Simulation summary

crystal & symmetry & theory & formation energy from the elements [eV/atom] & measured \\
\hline
orthorhombic CaZrO3 & Pnma & BLYP & -3.47 & formation enthalpy -1766.9 kJ/mol, or -3.6625 eV/atom (perovskite, 298.15 K) \\
B2 IrAl & Pm-3m & BEEF-vdW, with its ensemble's spread & -0.95 & formation enthalpy -185.5 kJ/mol, or -0.9613 eV/atom (powder, direct synthesis calorimetry) \\